First-principles data

ZnBe4Te5 in I-4, (312) surface / r²SCAN+rVV10 / surface energy γ 0.55 J m-2
Cd3As2 in #206 / r²SCAN+rVV10 / bulk modulus B 58 GPa; vs measured: Cd3As2 (tetragonal phase I, I41/acd): bulk modulus = 54 GPa (300 K, high-pressure powder XRD)
ScIn24Al7N32 in #1 / r²SCANh / heat of formation -0.44 eV atom⁻¹
BaTi2O5 in #5 / HSE06 hybrid DFT / calculated Eg^dir 4.23 eV